The (001) surface of FeGeO3 clinopyroxene in C2/c (10.0 Å film) was studied in EV93, where its computed energy band gap equals 0.29 eV.

Within HSE, a film, in (0001) orientation, of lithium (film thickness ~15 Å) is found to have a computed energy band gap of 0.00 eV.

The (101) surface of Ca4AlSn3 in I4/mcm (13.3 Å film) was studied in r²SCAN, where its computed energy band gap equals 0.00 eV.

Within HSE03, the (100) surface of Sc5GeSe5 in C2/m (5.7 Å film) is found to have a computed energy band gap of 0.00 eV.

Ni₃CdO₇ in No. 148 was studied in r²SCAN, where its computed energy band gap equals 1.08 eV.

The (10-10) surface of Nb₂PtAl₃ in No. 194 (4.5 Å thick film) was studied in r2SCAN+SOC, where its computed energy band gap equals 0.00 eV.

Within HSE03, Zr₈NO₂ in No. 164 is found to have a computed energy band gap of 0.00 eV.

Within EV93, the (100) surface of Ag₇Al in No. 139 (4.0 Å thick film) is found to have a computed energy band gap of 0.00 eV.

In experiments on bulk RuO2 (rutile, P42/mnm), the band gap is 0 eV (metallic, no gap). The (110) surface of ruthenium dioxide in No. 136 (6.3 Å thick film) was studied in HSEsol, where its computed energy band gap equals 0.00 eV.

Within GGA-PBEsol, Ti₂WCr₃ in No. 123 is found to have a computed energy band gap of 0.00 eV.

Within r²SCAN, the (11-20) surface of CsLuTe₂ in No. 194 (4.4 Å thick film) is found to have a computed energy band gap of 2.56 eV.

ZrSnS₂Te₂ in No. 12 was studied in vdW-DF-C09, where its computed energy band gap equals 0.00 eV.

A free-standing 2D crystal of TaMoSe₄ in No. 51 (3 ML) was studied in vdW-DF2, where its computed energy band gap equals 0.00 eV.

The (0001) surface of MgPd₄Sn₂ in No. 166 (7.2 Å thick film) was studied in HSE, where its computed energy band gap equals 0.00 eV.

The (110) surface of WRu2Zn in Fm-3m (4.3 Å film) was studied in HSE, where its computed energy band gap equals 0.00 eV.

Within HISS, the (110) surface of NaTaN₂ in No. 122 (15.0 Å thick film) is found to have a computed energy band gap of 2.38 eV.

Within HSE, the (11-20) surface of Ta₃W₃Mo in No. 160 (6.8 Å thick film) is found to have a computed energy band gap of 0.00 eV.

Within HSE, ScRh₂Sn in No. 123 is found to have a computed energy band gap of 0.00 eV.

In the lab, Ag (Fm-3m) shows a band gap of 0 eV (a metal, no gap). Within AM05, silver in No. 63 is found to have a computed energy band gap of 0.00 eV.

The (010) surface of CsRb₂LaF₆ in No. 12 (7.0 Å thick film) was studied in vdW-DF3-opt1, where its computed energy band gap equals 5.08 eV.

CdHg₂ZnS₄ in No. 121 was studied in HISS+SOC, where its computed energy band gap equals 1.78 eV.

Within r²SCAN, the (10-10) surface of Rh₂Pd₇ in No. 162 (4.1 Å thick film) is found to have a computed energy band gap of 0.00 eV.

Within LDA, the (0001) surface of Ca₂IrZn₆ in No. 164 (11.9 Å thick film) is found to have a computed energy band gap of 0.00 eV.

The (11-20) surface of ZrTiB₄ in No. 191 (4.6 Å thick film) was studied in HSE12s, where its computed energy band gap equals 0.00 eV.

Al₂Ga₂PAs₂Sb in No. 1 was studied in SCAN, where its computed energy band gap equals 1.19 eV.

Within r²SCAN, Al₂AsSb in No. 26 is found to have a computed energy band gap of 1.29 eV.

Within HISS, the (10-10) surface of Nb₂CoNi₃ in No. 194 (4.1 Å thick film) is found to have a computed energy band gap of 0.00 eV.

Within r2SCAN+SOC, Ba₂IrPdIn₄ in No. 38 is found to have a computed energy band gap of 0.00 eV.

Within HSE, a film, in (10-10) orientation, of YPt₂Sn (≈12 Å thick, Pt → Au substitution at the outermost Pt sites) is found to have a computed energy band gap of 0.00 eV.

In experiments on GaTaO4 (P2/c), the band gap is 4.61 eV (powder, diffuse reflectance). GaTaO4 in C2/m was studied in HSE12s, where its computed energy band gap equals 5.63 eV.

Within sX-LDA, InSeO₃F in No. 2 is found to have a computed energy band gap of 4.35 eV.

ZrNbGa in No. 129 was studied in HSE, where its computed energy band gap equals 0.00 eV.